Simulation summary

| Crystal | Space group | Case | Method | Remark | Result | experiment |
|---|---|---|---|---|---|---|
| niobium trisulfide-I | P-1, no. 2 | Zr_Nb (site 1 of 2), 1 in every 8 substituted | HSE06+D3(BJ) | - | calculated maximum gap around the Fermi energy 0.347 eV; calculated energy of the lowest unoccupied state relative to the highest occupied state 0.000 eV | undoped NbS3 (P-1): band gap = 1.0 eV (photoconduction edge) |
| LaNiP2Rh | Cmme, no. 67 | Co_Ni, 1 in every 6 substituted | TM | doubtful: it includes the strain energy of another functional's geometry | energy of substitution -0.1 eV | - |